Simulation summary

Zr8Zn4InGa3 (Immm, orthorhombic) by r2SCAN meta-GGA → cell volume per atom 18.9 Å^3/atom
C2H5Cl (P21/c, monoclinic), at a pressure of 1 GPa by rVV10 → cell volume per atom 9.3 Å^3/atom [expt.: C2H5Cl (P21/c) at ambient pressure: volume = 10.85 Å³/atom (100 K, diffraction)]
CoAl8 (I4/mmm, tetragonal) by WC → cell volume per atom 15.0 Å^3/atom
TiCo2Al (P4/mmm) by GGA-PBEsol → cell volume per atom 12.0 Å^3/atom
fluorite-type PtSn2 by rev-vdW-DF2 → cell volume per atom 24.0 Å^3/atom [expt.: volume = 22.25 Å³/atom (diffraction)]
InAl2N2As (P3m1) by r2SCAN meta-GGA → cell volume per atom 15.2 Å^3/atom
FeNi7 (P-6m2, hexagonal) by GGA-PBEsol → cell volume per atom 10.5 Å^3/atom
MnCoB2 (Pmc21, orthorhombic), at a pressure of 4 GPa by HSE06 hybrid DFT (remark: doubtful: the cell isn't fully relaxed) → cell volume per atom 8.5 Å^3/atom
Nb2VMo (P4/mmm, tetragonal) by MACE-MPA-0 (machine-learned potential) → cell volume per atom 16.4 Å^3/atom
Zr2CoAs2 (P63/mmc) by r2SCAN meta-GGA → cell volume per atom 17.4 Å^3/atom
U2NiZnSn2 (P-6m2) by GGA-PBEsol → cell volume per atom 19.2 Å^3/atom
SrCu2O3 (Cmmm, orthorhombic), under uniaxial strain of -1.5% in the [001] direction by MACE-MPA-0 (machine-learned potential) → cell volume per atom 13.5 Å^3/atom